Relaxed structures from a DFT study of Fe on Ta's site in Ta3N5 (Cmcm)

They can include metastable forms and reference structures, such as a clean host or a free molecule. Learned potentials proposed many of the starting structures, and made any amorphous part.

A periodic cell (FeN50Ta29, charge +4, net moment 3 μB), relaxed in HSE06:
80
Lattice="0 -10.2616 0 0 0 10.2984 -9.6807 -5.1308 0" pbc="T T T"
Ta -9.676 -6.82 0.52
Ta -7.72 -11.665 0.63
Ta -3.877 -11.635 0.631
Ta -5.795 -6.5 0.623
Ta -1.954 -6.533 0.634
N -0.002 -7.277 0.679
N -5.816 -12.249 0.763
N -7.721 -7.098 0.798
N -3.865 -7.123 0.764
N -1.955 -1.969 0.794
N -7.749 -9.798 1.2
N -3.86 -9.78 1.222
N -1.933 -4.664 1.2
N -5.829 -4.647 1.222
N -0.006 -9.864 2.008
N -7.79 -12.602 2.573
Ta -7.716 -8.289 2.571
Ta -3.883 -8.248 2.572
Fe -0.004 -7.771 2.573
N -5.782 -7.603 2.572
N -1.89 -7.443 2.573
Ta -1.98 -3.158 2.573
Ta -5.823 -3.117 2.574
N -3.902 -2.471 2.573
N -0.002 -2.501 2.572
N -0.002 -9.859 3.132
N -7.742 -9.797 3.947
N -3.849 -9.779 3.923
N -1.932 -4.664 3.949
N -5.829 -4.649 3.929
N -7.723 -7.1 4.348
N -5.816 -12.247 4.382
N -3.866 -7.125 4.379
N -1.957 -1.97 4.351
Ta -7.723 -11.664 4.52
Ta -3.877 -11.632 4.518
N -0.002 -7.278 4.466
Ta -5.798 -6.503 4.525
Ta -1.955 -6.533 4.514
Ta -9.678 -6.82 4.624
Ta -3.888 -8.902 5.746
Ta -7.685 -8.928 5.768
Ta -5.792 -3.767 5.751
Ta -1.999 -3.792 5.768
N -9.676 -8.26 5.884
N -5.816 -8.287 5.921
N -1.96 -8.288 5.948
N -3.862 -3.157 5.918
N -7.717 -13.419 5.951
Ta -0.002 -8.717 5.99
N -9.68 -5.544 6.176
N -7.719 -10.743 6.371
N -3.872 -10.744 6.352
N -5.802 -5.612 6.353
N -1.974 -5.609 6.37
N -5.744 -12.909 7.725
Ta -7.573 -12.228 7.725
Ta -3.811 -12.222 7.725
N -7.811 -7.76 7.724
N -3.926 -7.786 7.723
N 0.001 -7.775 7.723
Ta -5.847 -7.099 7.722
Ta -2.092 -7.092 7.723
Ta -9.669 -6.97 7.722
N -1.861 -2.629 7.724
N -7.709 -10.741 9.074
N -3.861 -10.743 9.094
N -5.801 -5.614 9.089
N -1.973 -5.61 9.072
N -9.679 -5.544 9.265
N -7.717 -13.421 9.497
Ta -0.003 -8.716 9.454
N -5.817 -8.287 9.527
N -1.959 -8.288 9.499
N -3.864 -3.158 9.53
N -9.678 -8.262 9.56
Ta -7.686 -8.925 9.675
Ta -3.889 -8.899 9.695
Ta -5.793 -3.772 9.694
Ta -2.002 -3.794 9.676

A periodic cell (FeN50Ta29, charge +3), relaxed in HSE06 with forces of up to 0.10 eV/Å left:
80
Lattice="0 -10.2616 0 0 0 10.2984 -9.6807 -5.1308 0" pbc="T T T"
Ta -9.677 -6.778 0.537
Ta -3.872 -11.632 0.628
Ta -5.8 -6.506 0.625
N -5.801 -12.249 0.743
Ta -7.719 -11.686 0.666
N -0.001 -7.304 0.726
N -3.879 -7.128 0.742
Ta -1.953 -6.557 0.671
N -7.727 -7.103 0.794
N -1.952 -1.973 0.79
N -7.752 -9.803 1.208
N -3.869 -9.781 1.219
N -5.818 -4.652 1.213
N -1.927 -4.67 1.207
N -0.006 -9.773 2.008
N -7.723 -12.63 2.571
Ta -7.715 -8.277 2.571
Ta -3.872 -8.255 2.575
Fe -0.005 -7.932 2.572
N -5.794 -7.575 2.574
N -1.966 -7.475 2.572
Ta -5.827 -3.124 2.57
Ta -1.979 -3.148 2.571
N -0.002 -2.467 2.572
N -3.888 -2.446 2.571
N -9.678 -14.893 3.163
N -7.741 -9.802 3.938
N -3.863 -9.783 3.93
N -1.93 -4.668 3.94
N -5.816 -4.649 3.931
N -5.803 -12.252 4.399
N -0.003 -7.299 4.419
N -7.727 -7.105 4.351
N -3.881 -7.127 4.403
N -1.95 -1.974 4.354
Ta -7.722 -11.686 4.484
Ta -3.872 -11.635 4.519
Ta -1.955 -6.555 4.477
Ta -5.801 -6.5 4.527
Ta -9.677 -6.775 4.607
Ta -7.703 -8.935 5.756
Ta -3.895 -8.897 5.752
Ta -5.786 -3.77 5.754
Ta -1.982 -3.801 5.756
N -7.712 -13.42 5.945
N -5.828 -8.296 5.929
N -1.963 -8.286 5.943
N -9.677 -8.237 5.87
N -3.851 -3.169 5.924
Ta -0.001 -8.698 5.972
N -9.68 -5.525 6.18
N -7.743 -10.749 6.36
N -3.86 -10.745 6.354
N -5.814 -5.615 6.361
N -1.952 -5.616 6.361
N -5.743 -12.903 7.721
Ta -7.578 -12.217 7.724
Ta -3.798 -12.231 7.723
N -7.822 -7.76 7.725
N -3.928 -7.782 7.725
N 0.001 -7.768 7.721
Ta -5.859 -7.107 7.725
Ta -2.087 -7.081 7.722
Ta -9.669 -6.964 7.725
N -1.851 -2.627 7.723
N -7.727 -10.749 9.082
N -3.852 -10.746 9.087
N -5.811 -5.614 9.088
N -1.958 -5.617 9.082
N -9.679 -5.523 9.264
N -7.714 -13.42 9.499
Ta -0.004 -8.696 9.466
N -5.829 -8.298 9.52
N -1.964 -8.288 9.503
N -3.852 -3.168 9.522
N -9.677 -8.24 9.575
Ta -7.703 -8.935 9.685
Ta -3.897 -8.899 9.691
Ta -5.789 -3.767 9.688
Ta -1.985 -3.802 9.687

A periodic cell (FeN50Ta29, charge +3, net moment 4 μB), relaxed in HSE06 with forces of up to 0.30 eV/Å left:
80
Lattice="0 -10.2616 0 0 0 10.2984 -9.6807 -5.1308 0" pbc="T T T"
Ta -9.677 -6.806 0.521
Ta -7.722 -11.67 0.641
Ta -3.874 -11.624 0.632
Ta -5.799 -6.495 0.627
Ta -1.952 -6.542 0.646
N -5.804 -12.243 0.74
N -0.002 -7.262 0.65
N -3.877 -7.123 0.738
N -7.728 -7.099 0.798
N -1.951 -1.97 0.793
N -7.748 -9.797 1.202
N -3.864 -9.773 1.223
N -1.934 -4.666 1.2
N -5.822 -4.642 1.218
N -0.007 -9.954 1.995
N -7.711 -12.593 2.572
Ta -7.717 -8.284 2.572
Ta -3.881 -8.235 2.574
Fe -0.003 -7.969 2.571
N -5.794 -7.563 2.574
N -1.977 -7.442 2.573
Ta -1.975 -3.155 2.571
Ta -5.816 -3.105 2.572
N -0.001 -2.516 2.572
N -3.887 -2.44 2.571
N 0 -9.95 3.147
N -7.74 -9.798 3.946
N -3.856 -9.774 3.927
N -1.933 -4.665 3.947
N -5.82 -4.641 3.929
N -7.727 -7.1 4.348
N -5.805 -12.246 4.403
N -3.878 -7.123 4.407
N -1.95 -1.972 4.352
Ta -7.725 -11.671 4.508
Ta -3.873 -11.627 4.517
N -0.003 -7.263 4.495
Ta -5.801 -6.492 4.523
Ta -1.953 -6.54 4.503
Ta -9.677 -6.804 4.623
Ta -7.696 -8.93 5.766
Ta -3.896 -8.892 5.75
Ta -5.785 -3.765 5.752
Ta -1.989 -3.797 5.766
N -9.677 -8.261 5.886
N -5.827 -8.286 5.927
N -3.852 -3.159 5.922
N -7.709 -13.421 5.956
Ta -0.002 -8.688 5.99
N -1.965 -8.291 5.956
N -9.678 -5.533 6.179
N -7.709 -10.74 6.37
N -3.868 -10.74 6.352
N -5.806 -5.609 6.358
N -1.986 -5.609 6.371
N -5.735 -12.905 7.722
Ta -7.565 -12.218 7.725
Ta -3.799 -12.22 7.723
N -7.817 -7.754 7.724
N -3.937 -7.785 7.725
N 0 -7.74 7.723
Ta -5.858 -7.096 7.724
Ta -2.1 -7.083 7.724
Ta -9.669 -6.955 7.723
N -1.856 -2.623 7.723
N -7.696 -10.74 9.072
N -3.858 -10.74 9.089
N -5.804 -5.609 9.089
N -1.984 -5.609 9.073
N -9.678 -5.533 9.264
N -7.711 -13.422 9.49
Ta -0.005 -8.687 9.455
N -5.828 -8.287 9.522
N -1.967 -8.291 9.492
N -3.853 -3.159 9.525
N -9.677 -8.264 9.559
Ta -7.697 -8.93 9.677
Ta -3.899 -8.893 9.694
Ta -5.787 -3.764 9.691
Ta -1.991 -3.797 9.677

A periodic cell (FeN50Ta29, charge +2, net moment 1 μB), relaxed in HSE06 with forces of up to 0.26 eV/Å left:
80
Lattice="0 -10.2616 0 0 0 10.2984 -9.6807 -5.1308 0" pbc="T T T"
Ta -3.875 -11.643 0.638
Ta -9.679 -6.742 0.577
Ta -5.798 -6.507 0.634
Ta -7.738 -11.669 0.67
N -0.001 -7.202 0.727
Ta -1.938 -6.538 0.673
N -5.803 -12.265 0.76
N -7.724 -7.146 0.778
N -3.879 -7.137 0.755
N -1.953 -2.009 0.779
N -7.766 -9.797 1.219
N -3.858 -9.79 1.243
N -5.829 -4.656 1.245
N -1.917 -4.662 1.218
N -0.001 -9.917 1.296
N -0.006 -9.538 2.453
N -7.727 -12.524 2.603
Ta -7.713 -8.278 2.572
Ta -3.863 -8.236 2.591
Fe -0.005 -7.695 2.635
N -5.784 -7.591 2.58
N -1.962 -7.368 2.603
Ta -5.838 -3.102 2.596
Ta -1.982 -3.147 2.578
N -3.898 -2.461 2.585
N -0.001 -2.467 2.562
N -3.854 -9.776 3.94
N -5.828 -4.646 3.947
N -7.742 -9.796 3.955
N -1.932 -4.662 3.958
N -5.799 -12.255 4.422
N -7.723 -7.104 4.354
N -3.884 -7.133 4.422
N -1.956 -1.97 4.358
Ta -7.723 -11.673 4.53
Ta -3.869 -11.627 4.541
N -0.002 -7.258 4.526
Ta -5.805 -6.499 4.545
Ta -1.953 -6.541 4.523
Ta -9.676 -6.796 4.627
Ta -7.686 -8.94 5.78
Ta -3.884 -8.899 5.771
Ta -5.799 -3.765 5.775
Ta -1.998 -3.805 5.784
N -9.675 -8.263 5.862
N -5.814 -8.297 5.938
N -3.864 -3.166 5.935
N -7.713 -13.417 5.969
Ta -0.003 -8.707 6.029
N -1.965 -8.283 5.968
N -9.679 -5.526 6.122
N -3.868 -10.751 6.372
N -7.721 -10.744 6.403
N -5.803 -5.618 6.371
N -1.972 -5.61 6.404
N -5.764 -12.927 7.748
Ta -3.821 -12.247 7.743
N -7.781 -7.787 7.721
N -3.907 -7.804 7.747
Ta -5.836 -7.122 7.74
N -1.89 -2.652 7.715
Ta -7.615 -12.249 7.766
N 0.001 -7.832 7.788
Ta -2.049 -7.115 7.763
Ta -9.668 -7.043 7.765
N -7.701 -10.753 9.096
N -3.857 -10.752 9.107
N -9.676 -5.609 9.125
N -5.811 -5.623 9.102
N -1.976 -5.62 9.094
N -7.732 -13.435 9.532
N -9.679 -8.273 9.514
N -5.814 -8.305 9.532
N -1.942 -8.301 9.535
N -3.864 -3.175 9.534
Ta -7.706 -8.926 9.684
Ta -3.881 -8.9 9.716
Ta -0.001 -8.821 9.651
Ta -5.8 -3.776 9.718
Ta -1.98 -3.797 9.687

A periodic cell (FeN50Ta29, charge +1), relaxed in HSE06 with forces of up to 0.67 eV/Å left:
80
Lattice="0 -10.2616 0 0 0 10.2984 -9.6807 -5.1308 0" pbc="T T T"
Ta -3.876 -11.649 0.637
Ta -9.679 -6.686 0.606
Ta -5.798 -6.516 0.635
Ta -7.758 -11.684 0.688
N -0.001 -7.218 0.684
N -3.879 -7.141 0.746
Ta -1.917 -6.553 0.694
N -5.804 -12.268 0.751
N -7.73 -7.15 0.78
N -1.948 -2.01 0.781
N -0.006 -9.883 1.247
N -7.783 -9.805 1.225
N -3.865 -9.793 1.243
N -5.822 -4.66 1.241
N -1.896 -4.669 1.224
N -0.008 -9.384 2.426
N -7.707 -12.518 2.604
Ta -7.722 -8.277 2.574
Ta -3.865 -8.236 2.592
Fe -0.008 -7.724 2.641
N -5.788 -7.586 2.578
N -1.985 -7.365 2.606
Ta -5.835 -3.1 2.594
Ta -1.972 -3.146 2.578
N -3.892 -2.458 2.578
N -0.001 -2.463 2.57
N -3.863 -9.782 3.938
N -5.823 -4.649 3.942
N -7.749 -9.798 3.954
N -1.929 -4.664 3.956
N -5.795 -12.26 4.424
N -7.723 -7.105 4.354
N -3.889 -7.137 4.429
N -1.953 -1.971 4.358
Ta -7.74 -11.679 4.519
Ta -3.87 -11.633 4.545
Ta -5.802 -6.501 4.549
Ta -1.939 -6.547 4.513
N -0.003 -7.227 4.567
Ta -9.675 -6.778 4.638
Ta -7.689 -8.946 5.781
Ta -3.885 -8.897 5.77
Ta -5.798 -3.767 5.772
Ta -1.996 -3.813 5.784
N -9.675 -8.264 5.866
N -5.817 -8.298 5.937
N -3.861 -3.17 5.933
N -7.705 -13.423 5.965
Ta -0.003 -8.69 6.024
N -1.973 -8.29 5.966
N -9.678 -5.526 6.134
N -3.865 -10.754 6.371
N -7.696 -10.743 6.403
N -5.803 -5.622 6.373
N -1.992 -5.611 6.404
N -5.758 -12.934 7.744
Ta -3.818 -12.255 7.747
N -7.78 -7.798 7.719
N -3.913 -7.814 7.744
Ta -5.837 -7.13 7.747
N -1.892 -2.664 7.713
Ta -7.617 -12.248 7.766
N 0 -7.798 7.761
Ta -9.667 -7.06 7.787
Ta -2.045 -7.115 7.764
N -7.69 -10.759 9.097
N -3.857 -10.756 9.103
N -9.672 -5.62 9.124
N -5.811 -5.625 9.101
N -1.992 -5.627 9.097
N -7.728 -13.443 9.519
N -9.679 -8.297 9.516
N -5.822 -8.309 9.533
N -1.948 -8.309 9.521
N -3.855 -3.179 9.537
Ta -7.726 -8.936 9.693
Ta -3.886 -8.901 9.715
Ta -0.003 -8.817 9.677
Ta -5.796 -3.773 9.716
Ta -1.959 -3.807 9.695

A periodic cell (FeN50Ta29, charge +1), relaxed in HSE06 with forces of up to 0.57 eV/Å left:
80
Lattice="0 -10.2616 0 0 0 10.2984 -9.6807 -5.1308 0" pbc="T T T"
Ta -3.878 -11.645 0.636
Ta -9.679 -6.692 0.601
Ta -5.796 -6.516 0.637
Ta -7.761 -11.682 0.679
N -0.001 -7.217 0.703
Ta -1.915 -6.551 0.684
N -5.807 -12.265 0.755
N -7.726 -7.153 0.776
N -3.875 -7.139 0.751
N -1.954 -2.014 0.776
N -0.005 -9.901 1.244
N -7.785 -9.803 1.223
N -3.863 -9.791 1.245
N -5.824 -4.66 1.24
N -1.899 -4.668 1.221
N -0.009 -9.472 2.442
N -7.721 -12.529 2.607
Ta -7.719 -8.276 2.57
Ta -3.857 -8.232 2.595
N -5.786 -7.59 2.579
N -1.97 -7.378 2.607
Ta -5.843 -3.097 2.594
Ta -1.976 -3.144 2.573
N -3.895 -2.462 2.578
N 0 -2.462 2.56
Fe -0.008 -7.687 2.681
N -3.861 -9.78 3.94
N -5.825 -4.647 3.942
N -7.743 -9.797 3.955
N -1.932 -4.663 3.956
N -7.723 -7.101 4.349
N -5.793 -12.259 4.424
N -3.889 -7.134 4.428
N -1.953 -1.968 4.353
Ta -7.736 -11.675 4.522
Ta -3.868 -11.632 4.542
Ta -5.804 -6.498 4.548
Ta -1.941 -6.542 4.514
N -0.002 -7.208 4.588
Ta -9.674 -6.772 4.632
Ta -7.69 -8.94 5.779
Ta -3.885 -8.895 5.771
Ta -5.798 -3.768 5.771
Ta -1.995 -3.807 5.781
N -9.675 -8.263 5.857
N -5.816 -8.294 5.936
N -3.862 -3.168 5.931
N -7.705 -13.422 5.967
Ta -0.002 -8.689 6.027
N -1.971 -8.288 5.968
N -9.678 -5.52 6.122
N -3.866 -10.752 6.37
N -7.697 -10.74 6.402
N -5.802 -5.621 6.375
N -1.991 -5.608 6.403
N -5.761 -12.934 7.744
Ta -3.821 -12.253 7.743
N -7.775 -7.798 7.718
N -3.91 -7.814 7.747
Ta -5.835 -7.128 7.746
N -1.896 -2.664 7.712
Ta -7.619 -12.253 7.767
N 0 -7.805 7.77
Ta -9.668 -7.064 7.774
Ta -2.043 -7.118 7.764
N -7.697 -10.76 9.098
N -3.855 -10.756 9.102
N -9.673 -5.621 9.105
N -5.815 -5.624 9.104
N -1.981 -5.626 9.098
N -7.731 -13.441 9.522
N -9.678 -8.288 9.503
N -5.817 -8.309 9.533
N -1.946 -8.307 9.524
N -3.86 -3.177 9.535
Ta -7.719 -8.931 9.69
Ta -3.882 -8.902 9.718
Ta -0.003 -8.834 9.689
Ta -5.802 -3.771 9.716
Ta -1.966 -3.801 9.691

A periodic cell (FeN50Ta29, net moment 3 μB), relaxed in HSE06:
80
Lattice="0 -10.2616 0 0 0 10.2984 -9.6807 -5.1308 0" pbc="T T T"
Ta -3.862 -11.642 0.615
Ta -9.678 -6.463 0.64
Ta -5.812 -6.507 0.615
Ta -1.944 -6.516 0.649
Ta -7.729 -11.653 0.657
N -5.809 -12.238 0.769
N -7.746 -7.1 0.767
N -3.87 -7.107 0.78
N -1.934 -1.967 0.765
N -0.004 -7.14 0.864
N -7.74 -9.779 1.22
N -3.88 -9.787 1.212
N -0.005 -9.74 1.236
N -5.811 -4.654 1.21
N -1.947 -4.645 1.218
N -7.746 -12.705 2.57
Ta -3.886 -8.28 2.571
Fe -0.024 -8.297 2.566
Ta -7.754 -8.246 2.57
N -5.807 -7.587 2.572
N -1.915 -7.57 2.57
Ta -5.827 -3.142 2.571
Ta -1.952 -3.113 2.573
N -3.874 -2.438 2.572
N -0.003 -2.423 2.573
N -7.729 -9.779 3.927
N -3.873 -9.787 3.935
N 0 -9.744 3.909
N -5.805 -4.655 3.935
N -1.946 -4.644 3.929
N -0.004 -7.137 4.283
N -5.809 -12.241 4.373
N -7.745 -7.102 4.377
N -3.869 -7.11 4.364
N -1.935 -1.97 4.379
Ta -7.734 -11.652 4.489
Ta -3.865 -11.641 4.534
Ta -5.812 -6.507 4.533
Ta -1.942 -6.515 4.498
Ta 0.001 -1.335 4.508
Ta -9.68 -14.018 5.733
Ta -7.749 -8.899 5.75
Ta -3.866 -8.893 5.768
Ta -5.811 -3.76 5.767
Ta -1.925 -3.765 5.752
N -7.746 -13.399 5.897
N -9.675 -8.27 5.911
N -5.801 -8.286 5.912
N -1.928 -8.266 5.898
N -3.869 -3.155 5.914
N -7.785 -10.749 6.349
N -9.679 -5.599 6.349
N -3.865 -10.743 6.367
N -5.812 -5.613 6.366
N -1.896 -5.616 6.351
N -9.677 -12.959 7.724
N -5.813 -12.954 7.723
Ta -7.747 -12.262 7.722
Ta -3.853 -12.277 7.723
N -7.743 -7.819 7.723
N -3.86 -7.823 7.723
Ta -9.665 -7.135 7.723
Ta -5.8 -7.147 7.724
Ta -1.908 -7.135 7.723
N -1.926 -2.687 7.723
N -7.781 -10.748 9.091
N -3.858 -10.742 9.076
N -9.673 -5.597 9.096
N -5.808 -5.612 9.078
N -1.893 -5.616 9.09
N -7.747 -13.398 9.55
N -9.676 -8.27 9.538
N -5.804 -8.286 9.536
N -1.932 -8.265 9.549
N -3.869 -3.156 9.534
Ta -7.754 -8.899 9.691
Ta -3.87 -8.891 9.673
Ta -0.002 -8.881 9.7
Ta -5.813 -3.756 9.672
Ta -1.927 -3.764 9.69

A periodic cell (FeN50Ta29, charge -1, net moment 4 μB), relaxed in HSE06 with forces of up to 0.19 eV/Å left:
80
Lattice="0 -10.2616 0 0 0 10.2984 -9.6807 -5.1308 0" pbc="T T T"
Ta -3.86 -11.63 0.614
Ta -9.678 -6.488 0.615
Ta -5.814 -6.498 0.616
N -5.794 -12.24 0.746
Ta -7.746 -11.666 0.672
N -3.891 -7.112 0.743
Ta -1.931 -6.538 0.673
N -7.751 -7.104 0.763
N -0.002 -7.148 0.826
N -1.931 -1.971 0.764
N -7.747 -9.78 1.219
N -3.878 -9.781 1.213
N -0.005 -9.762 1.248
N -1.941 -4.65 1.219
N -5.81 -4.648 1.212
N -7.677 -12.654 2.571
Fe -0.017 -8.402 2.573
Ta -3.886 -8.251 2.572
Ta -7.759 -8.245 2.571
N -5.822 -7.541 2.571
N -2.014 -7.527 2.571
Ta -5.817 -3.117 2.572
Ta -1.948 -3.116 2.571
N -3.866 -2.415 2.571
N -0.005 -2.44 2.573
N -7.737 -9.781 3.926
N -3.875 -9.782 3.935
N 0 -9.763 3.899
N -1.94 -4.65 3.927
N -5.804 -4.649 3.935
N -0.003 -7.151 4.313
N -5.795 -12.241 4.397
N -7.752 -7.104 4.38
N -3.892 -7.113 4.401
N -1.933 -1.972 4.379
Ta -7.748 -11.666 4.475
Ta -3.864 -11.631 4.535
Ta -5.818 -6.5 4.532
Ta -1.933 -6.537 4.473
Ta -0.001 -1.36 4.532
Ta -9.678 -13.988 5.719
Ta -7.75 -8.91 5.754
Ta -3.873 -8.882 5.765
Ta -5.804 -3.752 5.765
Ta -1.926 -3.781 5.754
N -7.739 -13.402 5.897
N -9.675 -8.272 5.908
N -5.812 -8.293 5.921
N -1.931 -8.27 5.897
N -3.858 -3.164 5.921
N -9.679 -5.593 6.343
N -7.775 -10.748 6.356
N -3.86 -10.74 6.368
N -5.819 -5.608 6.368
N -1.905 -5.618 6.357
N -9.673 -12.956 7.723
N -5.804 -12.948 7.723
Ta -7.738 -12.259 7.722
Ta -3.841 -12.276 7.724
N -7.747 -7.81 7.723
N -3.861 -7.821 7.724
Ta -9.664 -7.119 7.723
Ta -5.805 -7.144 7.724
Ta -1.909 -7.128 7.722
N -1.917 -2.678 7.723
N -7.764 -10.748 9.082
N -3.855 -10.74 9.074
N -9.673 -5.592 9.101
N -5.812 -5.608 9.074
N -1.902 -5.617 9.083
N -7.74 -13.401 9.548
N -9.676 -8.273 9.538
N -5.812 -8.292 9.526
N -1.932 -8.269 9.548
N -3.859 -3.164 9.526
Ta -7.753 -8.91 9.685
Ta -3.874 -8.882 9.677
Ta 0.001 -8.852 9.722
Ta -5.806 -3.752 9.677
Ta -1.927 -3.78 9.687

A periodic cell (FeN50Ta29, charge -2, net moment 5 μB), relaxed in HSE06 with forces of up to 0.20 eV/Å left:
80
Lattice="0 -10.2616 0 0 0 10.2984 -9.6807 -5.1308 0" pbc="T T T"
Ta -3.866 -11.637 0.615
Ta -9.677 -6.481 0.616
Ta -5.806 -6.506 0.619
Ta -7.773 -11.663 0.66
N -3.885 -7.121 0.747
N 0 -7.064 0.699
Ta -1.9 -6.532 0.658
N -5.795 -12.25 0.752
N -7.744 -7.106 0.761
N -1.935 -1.974 0.763
N -7.747 -9.779 1.219
N -3.874 -9.785 1.217
N -0.004 -9.784 1.185
N -5.811 -4.653 1.216
N -1.941 -4.647 1.22
N -7.707 -12.65 2.572
Fe -0.014 -8.334 2.573
Ta -7.758 -8.244 2.571
Ta -3.865 -8.239 2.572
N -5.812 -7.55 2.571
N -1.977 -7.522 2.572
Ta -5.831 -3.105 2.571
Ta -1.944 -3.115 2.571
N -3.868 -2.426 2.571
N 0 -2.437 2.571
N -7.74 -9.777 3.926
N -3.873 -9.784 3.929
N -5.807 -4.652 3.929
N -1.937 -4.647 3.928
N -9.68 -14.914 3.963
N -5.796 -12.251 4.39
N -7.744 -7.107 4.38
N -3.887 -7.121 4.394
N -0.001 -7.062 4.442
N -1.937 -1.972 4.379
Ta -7.776 -11.661 4.49
Ta -3.869 -11.636 4.534
Ta -5.808 -6.504 4.53
Ta -1.902 -6.531 4.488
Ta 0.001 -1.352 4.533
Ta 0.001 -8.884 5.727
Ta -7.747 -8.911 5.755
Ta -3.872 -8.883 5.758
Ta -5.808 -3.754 5.759
Ta -1.932 -3.78 5.756
N -7.734 -13.411 5.909
N -9.677 -8.293 5.915
N -5.81 -8.288 5.919
N -1.939 -8.282 5.91
N -3.864 -3.157 5.917
N -7.728 -10.741 6.366
N -3.87 -10.742 6.366
N -5.808 -5.611 6.365
N -1.953 -5.61 6.365
N 0.001 -0.477 6.377
N -5.801 -12.961 7.722
N -9.675 -12.917 7.723
Ta -7.74 -12.262 7.724
Ta -3.852 -12.277 7.724
N -7.74 -7.817 7.723
N -3.871 -7.831 7.723
Ta -9.667 -7.14 7.723
Ta -5.802 -7.147 7.724
Ta -1.911 -7.132 7.722
N -1.933 -2.686 7.723
N -7.72 -10.742 9.078
N -3.866 -10.742 9.077
N -9.673 -5.61 9.066
N -5.804 -5.611 9.077
N -1.948 -5.611 9.077
N -7.735 -13.414 9.536
N -9.679 -8.296 9.529
N -5.81 -8.289 9.527
N -1.939 -8.283 9.534
N -3.865 -3.159 9.528
Ta -7.749 -8.909 9.686
Ta -3.874 -8.882 9.682
Ta -0.002 -8.884 9.716
Ta -5.811 -3.754 9.683
Ta -1.934 -3.781 9.686

A periodic cell (FeN50Ta29, charge -3, net moment 4 μB), relaxed in HSE06 with forces of up to 0.22 eV/Å left:
80
Lattice="0 -10.2616 0 0 0 10.2984 -9.6807 -5.1308 0" pbc="T T T"
N -9.68 -12.155 0.642
Ta -3.863 -11.631 0.608
Ta -9.678 -6.493 0.603
Ta -5.809 -6.5 0.614
N -5.779 -12.256 0.732
Ta -7.776 -11.666 0.668
N -3.901 -7.129 0.723
Ta -1.895 -6.539 0.67
N -7.742 -7.115 0.757
N -1.936 -1.976 0.762
N -9.677 -14.941 1.151
N -7.748 -9.778 1.222
N -3.87 -9.78 1.219
N -5.816 -4.648 1.218
N -1.94 -4.647 1.22
N -7.646 -12.569 2.571
Fe -0.001 -8.327 2.571
Ta -7.764 -8.242 2.573
Ta -3.879 -8.217 2.571
N -5.82 -7.534 2.572
N -2.045 -7.433 2.571
Ta -5.814 -3.082 2.571
Ta -1.937 -3.113 2.572
N -3.858 -2.413 2.572
N 0.001 -2.447 2.574
N -7.744 -9.779 3.927
N -3.868 -9.779 3.926
N -5.813 -4.647 3.926
N -1.936 -4.647 3.929
N 0 -9.809 3.991
N -5.778 -12.257 4.41
N -7.744 -7.112 4.385
N -3.904 -7.13 4.419
N -1.936 -1.976 4.382
Ta -7.778 -11.669 4.479
Ta -3.863 -11.629 4.54
N 0 -7.027 4.495
Ta -5.813 -6.497 4.535
Ta -1.898 -6.539 4.476
Ta 0.001 -1.358 4.55
Ta 0 -8.903 5.717
Ta -7.745 -8.92 5.756
Ta -3.875 -8.88 5.756
Ta -5.806 -3.753 5.755
Ta -1.937 -3.792 5.758
N -7.734 -13.418 5.904
N -9.678 -8.318 5.925
N -5.814 -8.29 5.925
N -1.939 -8.288 5.907
N -3.862 -3.159 5.921
N -7.701 -10.744 6.37
N -3.865 -10.743 6.369
N -9.679 -5.621 6.397
N -5.812 -5.612 6.369
N -1.98 -5.613 6.371
N -5.8 -12.967 7.721
N -9.676 -12.897 7.72
Ta -7.74 -12.263 7.722
Ta -3.85 -12.281 7.724
N -7.739 -7.822 7.725
N -3.874 -7.839 7.723
Ta -9.668 -7.157 7.727
Ta -5.805 -7.152 7.725
Ta -1.91 -7.134 7.722
N -1.936 -2.69 7.723
N -7.695 -10.746 9.07
N -3.861 -10.743 9.075
N -9.678 -5.62 9.053
N -5.809 -5.612 9.075
N -1.974 -5.614 9.069
N -7.734 -13.419 9.538
N -9.68 -8.323 9.52
N -5.815 -8.292 9.522
N -1.941 -8.287 9.537
N -3.861 -3.161 9.524
Ta -7.748 -8.921 9.686
Ta -3.879 -8.878 9.684
Ta -0.001 -8.896 9.723
Ta -5.808 -3.751 9.686
Ta -1.938 -3.795 9.685
